GGA-PBE run on Hf3ZrO8 [P1, no. 1] finished: hole effective mass (harmonic mean over directions) = 2.422 mₑ, enthalpy of mixing ΔH_mix from the P21/c end members HfO2 and ZrO2 = 0.637 meV/atom
PBE+D3(BJ) run on silica [Fddd, no. 70], neutral vacancy on the Si sublattice, cell size N_atoms = 36 finished: total spin moment per cell = 4 Bohr magnetons, maximum atom-resolved spin moment = 0.954 Bohr magnetons
PBEsol0 run on Si5CGe4 [Imm2], (100) surface, 3.7 Å film finished: computed smallest valence-to-conduction band gap at the same k-point = 2.092 eV
HSE run on Pb4SnTe5 [R-3m, no. 166], (11-20) surface plane, 4.5 Å thick film finished: IP = 5.01 eV
GGA-PBE run on Co3NiSi8 [Pm-3m, no. 221] finished: density of states N(E) averaged over approximately EF ± 0.4 eV = 0.254 states/eV per atom
GGA-PBE run on reidite (ZrSiO4) [I41/a], (001) surface, 10.6 Å film finished: mean NN distance = 1.742 Å, z_max − z_min of the slab's atomic positions = 9.682 Å, minimum atomic pair distance r_min = 1.665 Å
PET-OMat-S (machine-learned potential) run on Sn4SeS7 [R3m, no. 160] finished: E_f = -0.38 eV per atom
MACE-MPA-0 (machine-learned potential) run on InAl3N4 [P3m1, no. 156], Si on the Al site (site 1 of 3), 1 out of 12 finished: substitution energy = 0.66 eV
SevenNet-0 (machine-learned potential) run on SnGeO4 [P2, no. 3] finished: volume per atom = 17.0 Å^3/atom
SevenNet-0 (machine-learned potential) run on AgPS3 [C2/m, no. 12] finished: volume per atom = 24.6 Å^3/atom [measured: volume 21.13 Å³/atom (diffraction)]
GGA-PBEsol run on AlGa3TeSeS2 [P1, no. 1] finished: theoretical density = 4.109 g cm⁻³, mean NN distance = 2.371 Å, unit-cell parameter a = 6.933 Å, cell parameter along the b axis = 6.938 Å, lattice parameter c = 10.03 Å, mean interatomic distance between aluminum and its 4 nearest neighbouring atoms = 2.410 Å
GGA-PBEsol run on MgPbS2 [Pmmn, no. 59], (010) surface plane, 14.2 Å thick film finished: surface formation energy = 0.23 J m⁻²